We ran DFT-r2SCAN on RbK₂Pd₂Au₅ (space group Cmmm) and found that its average volume per atom is 26.2 Å³/atom.
When MgMn$_{2}$Ti$_{3}$O$_{8}$ (space group R-3m, No. 166) is calculated with DFT-r2SCAN, the average volume per atom is 11.1 Å³/atom.
We ran r²SCAN+rVV10 on LiCdI3 (space group P-3m1) and found that its average volume per atom is 34.7 Å³/atom.
We ran DFT-PBE on TaNbB2 (space group Amm2) and found that its average volume per atom is 11.4 Å³/atom.
We ran DFT-r2SCAN on KLaCo$_{4}$P$_{4}$ (space group P4/mmm, No. 123) and found that its average volume per atom is 16.9 Å³/atom.
We ran DFT-r2SCAN on ThPdSn (space group Pnma, No. 62) and found that its average volume per atom is 23.7 Å³/atom.
We ran DFT-r2SCAN on ThNiP (space group P213) and found that its average volume per atom is 18.5 Å³/atom.
We ran r²SCAN+rVV10 on CuSiO$_{2}$F$_{2}$ (space group P2$_{1}$/m, No. 11) and found that its average volume per atom is 12.4 Å³/atom.
We ran r²SCAN+U on ZnVCl$_{4}$ (space group Pmc2$_{1}$, No. 26) and found that its average volume per atom is 24.2 Å³/atom.
We ran DFT-r2SCAN on beryllium metaphosphate (space group P6$_{2}$22, No. 180) and found that its average volume per atom is 23.4 Å³/atom. In experiments on BeP2O6 (P21/c), the volume is 11.51 Å³/atom (diffraction).
When Au$_{5}$S$_{2}$Br (space group Cmme, No. 67) is calculated with r²SCAN+rVV10, the average volume per atom is 24.3 Å³/atom.
We ran r²SCAN+rVV10 on Au3O2(CO3) (space group P-1) and found that its average volume per atom is 13.9 Å³/atom.
When NaZrNSe (space group Pmmn, No. 59) is calculated with DFT-r2SCAN, the average volume per atom is 18.8 Å³/atom.
When KAlSiO4 (space group P31c) is calculated with DFT-HSE06, the average volume per atom is 14.6 Å³/atom. Measurements on KAlSiO4 (P31c) find a volume of 14.32 Å³/atom (diffraction).
When beta-rubidium silanide is calculated with DFT-r2SCAN, the average volume per atom is 18.3 Å³/atom.
We ran r²SCAN+U on MgVMoO$_{4}$ (space group C222$_{1}$, No. 20) and found that its average volume per atom is 11.4 Å³/atom.